Calculated properties

Calculations on rhombohedral GaAlO3 (space group R32, #155) (+3.6% uniaxial strain along [0001]) with GGA-PBE yield a unit-cell parameter a of 4.908 Å, a unit cell dimension c of 13.85 Å, a calculated density of 4.991 g/cc, a mean distance to the closest neighbouring atom of 1.923 Å, a minimum distance from Al to its nearest neighbors of 1.897 Å and a first-shell Al bond distance (max.) of 2.021 Å.
Calculations on LaFeO3 (space group R-3c) (at 4 GPa) with GGA-PBE yield a magnetization M of 0.55 Bohr magnetons per atom. Experiment gives LaFeO3 (orthorhombic perovskite, Pnma) at ambient pressure a saturation moment per atom of 0.0088 μB (single crystal, in a saturating field, weak ferromagnetic moment of canted antiferromagnet).
With LDA, we obtain for orthorhombic BaSrZr2O6 (space group Amm2, #38) (+2.4% biaxial strain in the (001) plane) a calculated Eg of 2.85 eV.
Calculations on monoclinic PbGeSi2O8 (space group C2/m, #12) with GW (G0W0 from PBE) yield a calculated Eg of 2.70 eV.
With WC, we obtain for Li2CuSb (space group F-43m) (+2% biaxial strain in the (001) plane, other dimensions held) a calculated Eg of 0.39 eV.
Calculations on hexagonal ZnTe (space group P6_222, #180) with PET-OMAD-S (machine-learned potential) yield an atomic volume of 25.2 Å³ per atom. In the lab, ZnTe (F-43m) shows a volume of 28.22 Å³/atom (diffraction).
With revPBE, we obtain for orthorhombic PdIn2Zn (space group Pmm2, #25) a calculated Eg of 0.00 eV.
With PBE+D3(BJ), we obtain for rhombohedral In2PBr (space group R3m, #160) an electron effective mass m* of 0.19 mₑ.
With GGA-PBEsol, we obtain for hexagonal Sc2MoN2O2 (space group P-6m2, #187) an electronic DOS in a window of about ±0.2 eV centered on the Fermi energy of 0.388 states/eV per atom.
Calculations on tetragonal ReMoO6 (space group P4/mmm, #123) (+1% uniaxial strain along [100]) with rev-vdW-DF2 yield an electronic DOS in a window of about ±0.2 eV centered on the Fermi energy of 0.157 states/eV per atom.
With rigid-ion Morse (force field), we obtain for rhombohedral Zn2SnSiO6 (space group R3, #146) an elastic stiffness constant C44 of 41.53 GPa and an isotropic Poisson ratio (VRH) of 0.313.
With MACE-MPA-0 (machine-learned potential), we obtain for trigonal TiSn2C3 (space group P3m1, #156) a min. optical phonon freq. at Γ (imag. as negative) of -479.4 1/cm.
With GGA-PBE, we obtain for hexagonal Nb7Mn6C8 (space group P6/m, #175) an atomic volume of 11.5 Å³ per atom.
With SCAN, we obtain for orthorhombic MoTiS4 (space group Cmmm, #65) an electronic DOS in a window of about ±0.2 eV centered on the Fermi energy of 0.707 states/eV per atom.
Calculations on Cd3TeS2 (space group Cmc21) (+2.4% uniaxial strain along [100]) with GGA-PBEsol yield an atomic volume of 27.8 Å³ per atom.
Calculations on BiScAl2O6 (space group P21/c) with GGA-PBE (remark: doubtful: it includes the strain energy of another functional's geometry) yield an E_form of -2.48 eV atom⁻¹.